DFT results

DFT (PBEsol) run on intermetallic ZnMn (space group Pm3̄m) finished: crystallographic density D_x = 7.858 g/cc, average nearest-neighbor distance ⟨d_NN⟩ = 2.547 Å, cell length a = 2.940 Å, average distance from the Zn site to its 8 nearest neighbors = 2.547 Å; vs measured: a = 3.07 Å (diffraction)